B3 beryllium telluride, under an applied pressure of 0.5 GPa by HSEsol => calculated minimum direct band gap 4.466 eV [experiment: BeTe (zinc blende, F-43m) at ambient pressure: smallest direct gap 4.1 eV (300 K, optical reflection)]
Al2PAs in P3m1, +2.4% biaxial strain in the (11-20) plane, other dimensions held by GW (G0W0 from PBE) => calculated minimum direct band gap 2.445 eV
cristobalite-type boron orthophosphate, under an applied pressure of 3 GPa by PBE0@PBE => calculated minimum direct band gap 10.79 eV
MgAgAs-type hafnium nickel stannide, under an applied pressure of 8 GPa by DFT (PBEsol) => calculated minimum direct band gap 1.054 eV
TiSiC2 in P3m1, uniaxially strained by +2% along [1-100] by PBEsol0 => calculated minimum direct band gap 2.309 eV
InGaN2 in R-3m, +1% uniaxial strain along [0001] by GLLB-SC => calculated minimum direct band gap 1.651 eV [experiment: In0.5Ga0.5N (alloy, wurtzite, P63mc): band gap 1.75 eV (film, 295 K, optical absorption)]
ScInGaN3 in P3m1 by DFT-LDA => calculated minimum direct band gap 1.728 eV
zinc-blende AlAs in F-43m, -1% uniaxial strain along [111] by GW (G0W0 from PBE) => calculated minimum direct band gap 2.684 eV [experiment: unstrained AlAs (F-43m): smallest direct gap 3.0 eV (approximate)]
antifluorite dipotassium telluride by GW (G0W0 from PBE) => calculated minimum direct band gap 3.747 eV
CaO (burnt lime) by GW (G0W0 from PBE) => calculated minimum direct band gap 6.391 eV [experiment: smallest direct gap 6.88 eV (NaCl structure, 2 K, at X)]
rock salt sodium bromide by DFT (PBEsol) => calculated minimum direct band gap 4.059 eV [experiment: band gap 7.5 eV (NaCl structure)]
beta-carborundum, uniaxially strained by -1% along [001] by TPSS => calculated minimum direct band gap 4.607 eV [experiment: unstrained SiC (3C, F-43m): smallest direct gap 6.0 eV (298 K)]
GaAs (gallium monoarsenide), [110] axis strained by +2.4%, remaining dimensions unchanged by DFT (PBEsol) (remark: doubtful: the gap is so narrow that the bands may be crossed or inverted) => calculated minimum direct band gap 0.143 eV [experiment: unstrained GaAs (F-43m): band gap 1.43 eV (bulk)]
zinc blende cadmium(II) selenide, uniaxially strained by -2.4% along [001] by rSCAN => calculated minimum direct band gap 0.926 eV [experiment: unstrained CdSe (zinc blende, F-43m): band gap 1.71 eV]
Al2GaN3 in P-3m1 by GW (G0W0 from PBE) => calculated minimum direct band gap 5.463 eV [experiment: Al2GaN3 (alloy, P63mc): band gap 4.87 eV (film, optical transmittance and reflectance)]
hexagonal zinc telluride in P63mc, uniaxially strained by +0.8% along [0001] by HSE06 hybrid DFT => calculated minimum direct band gap 2.267 eV [experiment: ZnTe (P63mc): band gap 2.3 eV (nanostructure, micro-photoluminescence of single nanowires at room temperature)]
CdTe (cadmium(II) telluride) by PBE0 => calculated minimum direct band gap 2.137 eV [experiment: band gap 1.56 eV (0 K)]
BaMg2Sb2 in P-3m1, (0001) in-plane biaxial strain of -0.8% by HSE06@PBE => calculated minimum direct band gap 2.209 eV
marcasite-type iron diselenide in Pnnm, biaxially strained by +2.4% in the (100) plane, cell otherwise fixed by GW (G0W0 from PBE) => calculated minimum direct band gap 0.711 eV
ordered Mg0.5Hg0.5S in P-4m2, biaxially strained by +2% in the (001) plane, cell otherwise fixed by HSE06 hybrid DFT => calculated minimum direct band gap 1.987 eV
zinc blende aluminum monophosphide, [110], [001] shear strain component = +1.2% by GW (G0W0 from LDA) => calculated minimum direct band gap 3.932 eV [experiment: unstrained AlP (zincblende, F-43m): smallest direct gap 3.62 eV (298 K)]
Sr2ZnN2 in I4/mmm by GW (G0W0 from PBE) => calculated minimum direct band gap 1.679 eV
YGaN2 in P-4m2, (110) in-plane biaxial strain of +1.5% by DFT (PBE) => calculated minimum direct band gap 1.761 eV
antifluorite Rb2S in Fm-3m, +2.4% biaxial strain in the (110) plane by HSE06 hybrid DFT => calculated minimum direct band gap 3.308 eV
CsK2Sb (caesium potassium antimonide) in Fm-3m by DFT-LDA => calculated minimum direct band gap 0.912 eV [experiment: band gap 1.0 eV]
rocksaline MgMoN2, under an applied pressure of 4 GPa by HSE06@PBE => calculated minimum direct band gap 2.329 eV
antifluorite diberyllium carbide, uniaxially strained by +1.6% along [111] by optB86b-vdW => calculated minimum direct band gap 3.860 eV
2H-germanium carbide, under an applied pressure of 1.5 GPa by GW (G0W0 from PBEsol) => calculated minimum direct band gap 3.912 eV
PbCdSe2 in R-3m by PW91 => calculated minimum direct band gap 0.748 eV
ZnO (zinc monoxide) by DFT (PBE) => calculated minimum direct band gap 0.791 eV [experiment: band gap 3.37 eV (powder, 10 K, photoluminescence)]
alpha-cristobalite SiO2 in P41212 by HSE06@PBE => calculated minimum direct band gap 7.409 eV [experiment: SiO2 (P42/mnm): optical gap 8.75 eV (single crystal, 290 K, optical absorption threshold)]
rock salt strontium monosulfide in Fm-3m by GW (G0W0 from LDA) => calculated minimum direct band gap 4.558 eV [experiment: smallest direct gap 4.83 eV (NaCl type, single crystal, 2 K, direct gap at X point)]